First-principles data

PBE0@PBE gives ordered Mg0.5Zn0.5F2 (space group P-42_1m) (+3% biaxial strain in the (001) plane) a calculated band gap of 7.92 eV. SCAN predicts that NaCl-type strontium oxide has a calculated smallest direct gap of 3.889 eV. As measured, it has a smallest direct gap of 5.79 eV (at X, at an unstated temperature, by optical measurements, on a single crystal). GFN1-xTB (tight binding) gives SnSi6Ge7 (space group C2) (+0.5% biaxial strain in the (100) plane) an energy relative to the unstrained cell of 0.435 meV/atom and a mean in-plane stress, positive in tension of 0.587 GPa. DFT-PBEsol predicts that hcp copper (+2% biaxial strain in the (0001) plane, other dimensions held) has a lowest optical phonon at the zone centre (negative if imaginary) of 110.0 cm⁻¹. DFT-PBE gives C (space group Fd-3m) (+0.75% biaxial strain in the (111) plane) a volume of 5.8 Å³/atom. Measurements on unstrained C (Fd-3m) find a volume of 5.67 Å³/atom (303 K, diffraction). PBE+D3(BJ) predicts that Cs2CdS2O6 (space group R-3m) has a mean electron mass of 0.58 m_e. DFT-r2SCAN gives an isolated sheet of HfS2 (hafnium disulfide) an electron affinity of 5.05 eV. WC gives BaSrTi2O6 (space group Cm) (+1.5% shear strain between [100] and [010]) a mean electron mass of 0.61 m_e.